{"compound": "SnS2", "space_group": "Fd-3m", "method": "PET-OMat-S (machine-learned potential)", "volume [Å³/atom]": 24.2}
{"compound": "MgZnO2", "space_group": "P3m1", "system": "under biaxial strain of -2% in the (0001) plane", "method": "rigid-ion Morse (force field)", "volume [Å³/atom]": 11.7}
{"compound": "IrTe2", "space_group": "Pa-3", "system": "-1.5% uniaxial strain along [111]", "method": "PET-MAD-S 1.6 (machine-learned potential)", "elastic strain energy [meV/atom]": 2.205, "stress along the uniaxial loading direction (positive for tension) [GPa]": -2.003}
{"compound": "CaFCl", "space_group": "P4/nmm", "system": "under biaxial strain of +1.5% in the (001) plane", "method": "DFT-LDA", "electron band mass [mₑ]": 0.59}
{"compound": "PtSi4", "space_group": "P4/nbm", "system": "uniaxial strain ε = -4.5% along [100]", "method": "WC", "remark": "doubtful: the k-mesh, or the interpolation on it, may be too coarse", "electronic density of states near the Fermi level (within about 0.2 eV) [states/eV per atom]": 0.302}
{"compound": "SiC", "space_group": "P3m1", "method": "PET-OMAD-S (machine-learned potential)", "volume [Å³/atom]": 10.4, "experimental value": "SiC (24-layer polytype, R3m): volume = 10.37 Å³/atom (diffraction)"}
{"compound": "YScIn2N4", "space_group": "Cm", "system": "+4.5% shear strain between [001] and [010]", "method": "r²SCAN", "remark": "doubtful", "hole conductivity effective mass (directional harmonic mean) [mₑ]": 0.574}
{"compound": "Si", "method": "modified Tersoff (force field)", "transverse sound velocity v_t of the polycrystalline aggregate [km s⁻¹]": 5.444, "elastic Debye temperature θ_D [K]": 660.1, "experimental value": "transverse speed of sound = 5.35 km/s (298 K, isotropic average from elastic moduli), Debye temperature = 640 K (diamond, 300 K)"}
{"compound": "AsTaO4", "space_group": "Cmcm", "method": "GGA-PBE", "mass density [g/cm³]": 6.353, "average nearest-neighbor distance [Å]": 1.894, "unit cell dimension a [Å]": 7.154, "b-axis lattice constant [Å]": 7.528, "unit cell dimension c [Å]": 6.209, "mean distance between the tantalum site and the 6 closest atoms [Å]": 2.012}
{"compound": "OsGe", "space_group": "P213", "system": "+1.6% biaxial strain in the (111) plane", "method": "GGA-PBEsol", "remark": "without LO-TO splitting", "highest Γ-point phonon frequency [cm^-1]": 312}
{"compound": "Al4P2AsSb", "space_group": "Amm2", "method": "GGA-PBEsol", "electron band mass [mₑ]": 0.28}
{"compound": "Al3Ag", "space_group": "Pm-3m", "system": "in the unit cell of Pt3Ag", "method": "SCAN", "electronic density of states near the Fermi level (within about 0.2 eV) [states/eV per atom]": 0.337, "average electron speed at the Fermi level [10⁵ m/s]": 12.75}
{"compound": "CaMgTe2", "space_group": "P3m1", "system": "+3.6% biaxial strain parallel to (0001), zero out-of-plane strain", "method": "GGA-PBEsol", "remark": "without LO-TO splitting", "highest Γ-point phonon frequency [cm^-1]": 225}
{"compound": "Ga2AlPAs2", "space_group": "P3m1", "system": "-1.5% biaxial strain in the (11-20) plane", "method": "r²SCAN", "total (electronic + ionic) dielectric constant": 11.5}
{"compound": "Si3CSn2", "space_group": "P3m1", "system": "under biaxial strain of +1.5% in the (0001) plane", "method": "r²SCAN", "elastic strain energy [meV/atom]": 5.326, "mean in-plane stress (negative in compression) [GPa]": 2.692}
{"compound": "In3GaAs4", "space_group": "R3m", "system": "under biaxial strain of +0.8% in the (0001) plane", "method": "GGA-PBEsol", "volume [Å³/atom]": 27.1}
{"compound": "FeCoPdNi", "space_group": "Pmmm", "system": "uniaxial strain ε = -2% along [100]", "method": "MACE-MPA-0 (machine-learned potential)", "volume [Å³/atom]": 12.5}
{"compound": "Ga3PAs2", "space_group": "P3m1", "system": "pressure: 2 GPa", "method": "HSE06@PBE", "calculated minimum vertical band gap [eV]": 1.321}
{"compound": "Co3PtGeSi3", "space_group": "R3", "system": "+1.5% biaxial strain in the (11-20) plane", "method": "PET-OMat-S (machine-learned potential)", "elastic strain energy [meV/atom]": 4.694, "mean in-plane stress (negative in compression) [GPa]": 4.087}
{"compound": "Ba2CuTe3", "space_group": "P-6", "method": "r²SCAN", "electronic density of states near the Fermi level (within about 0.2 eV) [states/eV per atom]": 0.960}
{"compound": "Mn3Co2O5", "space_group": "R-3m", "system": "-2.25% biaxial strain parallel to (11-20), zero out-of-plane strain", "method": "GGA-PBE", "net magnetization [μB per atom]": 1.80}
{"compound": "ζ′-Au5Sn", "method": "RPBE", "electronic density of states near the Fermi level (within about 0.2 eV) [states/eV per atom]": 0.280}
{"compound": "Ag2ZnCrF7", "space_group": "Imma", "method": "PBE+U", "calculated k-mesh bandgap (can be wider than the actual bandgap, values under 0.1 eV given as 0) [eV]": 1.74}
{"compound": "DyZnPO", "space_group": "R-3m", "method": "GGA-PBE", "electronic density of states near the Fermi level (within about 0.2 eV) [states/eV per atom]": 3.363, "spin polarisation near the Fermi level [%]": -98.52, "largest on-site spin moment [μ_B]": 4.810}